At the DFT-r2SCAN level, YMn2Ga5 in I4/mmm, no. 139 shows a mean atomic volume of 16.7 Å³/atom. According to r²SCAN+rVV10, Li5Ca2Zn12 in R-3m, no. 166 has a mean atomic volume of 15.8 Å³/atom. At the rev-vdW-DF2 level, BaCu2O2 in I41/amd, no. 141 shows a mean atomic volume of 16.5 Å³/atom. Experiment gives it a volume of 16.48 Å³/atom (diffraction). According to DFT-r2SCAN, FeGa7Al24N32 in Cm has a mean atomic volume of 10.7 Å³/atom. At the r²SCAN+rVV10 level, Bi3O2Te3 in I4/mmm shows a mean atomic volume of 26.4 Å³/atom. At the DFT-r2SCAN level, C40 TaSi2 shows a mean atomic volume of 14.4 Å³/atom. When it is measured, the volume is 14.47 Å³/atom (diffraction). According to DFT-HSE06, Cu3GaS4 in I-42m, no. 121 has a mean atomic volume of 18.4 Å³/atom. According to DFT-PBEsol, Hf2AsTe2 in R-3m has a mean atomic volume of 24.8 Å³/atom. At the DFT-r2SCAN level, half-Heusler ScPtSb in F-43m shows a mean atomic volume of 21.4 Å³/atom. At the DFT-r2SCAN level, orthorhombic BeSiN2 in Pna21, no. 33 (without spin polarization) shows a mean atomic volume of 8.3 Å³/atom. In the lab, BeSiN2 (Pna21) shows a volume of 8.36 Å³/atom (diffraction). At the r²SCAN+D4 level, Er2PCl2 in P-3m1, no. 164 shows a mean atomic volume of 24.2 Å³/atom. According to DFT-r2SCAN, Ba3Sr4O7 in R-3m has a mean atomic volume of 18.9 Å³/atom. At the DFT-r2SCAN level, FeNi8 in C2/m shows a mean atomic volume of 10.7 Å³/atom. According to DFT-r2SCAN, CsHg2Bi in Pnma, no. 62 has a mean atomic volume of 36.5 Å³/atom. According to r²SCAN+rVV10, MgCrN2 in R-3m, no. 166 has a mean atomic volume of 9.1 Å³/atom. According to HSE06+D3, GeSe15O32 in Cm, no. 8 has a mean atomic volume of 14.2 Å³/atom.